Simulation summary

| crystal | space group | system | theory | theoretical band gap [eV] | expt. |
|---|---|---|---|---|---|
| delta′-NbN | P6<sub>3</sub>/mmc | +3% biaxial strain in the (0001) plane, other dimensions held | r²SCAN | 0.0 | unstrained NbN (Fm-3m): band gap = 0 eV (a metal, no gap) |
| TiTaC<sub>2</sub> | R3m | - | TPSS | 0.0 | - |
| Mo<sub>4</sub>S<sub>7</sub>Se | Cm | +1.6% biaxial strain in the (100) plane, other dimensions held | r²SCAN+D3(BJ) | 0.6 | - |
| FeMn<sub>2</sub>CSn | P4/mmm | at 4 GPa | GGA-PBE | 0.0 | - |